First-principles data

orthorhombic Tb2Ir2Zn in Immm, no. 71 was studied in r2SCAN meta-GGA, where its volume per atom equals 19.9 Å³/atom.

tetragonal U2Co2Sn in P4/mbm, no. 127 was studied in r2SCAN meta-GGA, where its volume per atom equals 18.7 Å³/atom.

monoclinic NaNi2SbO6 in C2/m, no. 12 was studied in r2SCAN+U, where its volume per atom equals 12.7 Å³/atom.

PbYCl5 in C2 was studied in r2SCAN+rVV10, where its volume per atom equals 24.9 Å³/atom.

orthorhombic RaThBr6 in Cmme, no. 67 was studied in r2SCAN+rVV10, where its volume per atom equals 34.2 Å³/atom.

HfGa2 in I41/amd was studied in DFT (PBE), where its volume per atom equals 17.6 Å³/atom. Measurements on it find a volume of 17.36 Å³/atom (diffraction).

orthorhombic MoGeSb in Pmmn, no. 59 was studied in r2SCAN meta-GGA, where its volume per atom equals 18.3 Å³/atom.

hexagonal Ta3C2N in P63/mmc, no. 194 was studied in DFT (PBE), where its volume per atom equals 11.1 Å³/atom.